DFT results

At the HSE level, AuAlS2 [P63/mmc] shows a calculated VBM–CBM gap of 2.44 eV. At the GGA-PBEsol level, AlGaIn₄P₄Sb₂ [No. 1] (on the lattice of In4AlGaAs4Sb2) shows a calculated VBM–CBM gap of 0.00 eV. At the SCAN0 level, NaPZn [No. 194] shows a calculated VBM–CBM gap of 2.93 eV. At the PBEsol+DMFT level, B20 NiSi (-3% biaxial strain in the (001) plane) shows a calculated VBM–CBM gap of 0.00 eV. Measurements on unstrained NiSi (Pnma) find a band gap of 0 eV (a metal, no gap). According to HSE03, CdN₂Si [No. 166] has a calculated VBM–CBM gap of 0.00 eV. At the HSE level, TaTiZn4 [Pmmm] (on the lattice of ZrTiZn4) shows a calculated VBM–CBM gap of 0.00 eV. According to LDA, PdTe₂ [No. 205] has a calculated VBM–CBM gap of 0.00 eV. As measured, PdTe2 (C6, P-3m1) has a band gap of 0 eV (a metal, no gap). According to optB86b-vdW, ordered Hf₀.₅Zr₀.₅S₁.₅Te₀.₅ [No. 156] (+0.75% biaxial strain in the (0001) plane) has a calculated VBM–CBM gap of 0.00 eV. At the HSE level, ordered CaS₀.₅Te₀.₅ [No. 123] shows a calculated VBM–CBM gap of 2.67 eV. At the evGW0@r²SCAN level, Ag2In2SeS3 [C2] (+0.5% biaxial strain in the (001) plane) shows a calculated VBM–CBM gap of 1.17 eV. According to HISS, FePSe [Pmn21] (remark: doubtful: it relaxed to a cell whose proportions differ from the given one's by over 8%) has a calculated VBM–CBM gap of 0.23 eV. At the LAK level, Rh₅Ta₃ [No. 65] (+1.6% biaxial strain in the (001) plane) shows a calculated VBM–CBM gap of 0.00 eV.